[SCAN] chalcostibite copper antimony disulfide in Pnma, no. 62: energy of formation = -0.3 eV per atom [experiment: formation enthalpy = -119 kJ/mol (298 K, EMF)]
[PBE0] Ba6Ge25 in P4132, no. 213: energy of formation = -0.3 eV per atom
[PET-MAD (a learned potential that was trained on r²SCAN), at its own relaxed structure and not DFT's] C15 Rh2La: energy of formation = -0.7 eV per atom
[r2SCAN meta-GGA] RuGa2 in Fddd: energy of formation = -0.4 eV per atom [experiment: formation enthalpy = -0.4249 eV/atom (powder, high-temperature direct synthesis calorimetry)]